RbI3 (Pnma): calculated and measured properties

### Formation energy
| source | value | notes |
|---|---|---|
| HSE06 | -0.954 eV/atom | calculated |
| r2SCAN+rVV10 | -0.905 eV/atom | calculated |
| PBEsol | -1.025 eV/atom | calculated |
| r2SCAN | -1.09 eV/atom | calculated |
| PET-OMat-S (machine-learned potential) | -0.943 eV/atom | calculated |
| measured | -346.4 kJ/mol, or -0.8976 eV/atom | formation enthalpy, 298.15 K, National Bureau of Standards evaluation of solid-state cell and decomposition-pressure data |
| measured | -345 kJ/mol, or -0.894 eV/atom | formation enthalpy, orthorhombic |
| measured | -82.8 kcal/mol, or -0.898 eV/atom | formation enthalpy, 298 K |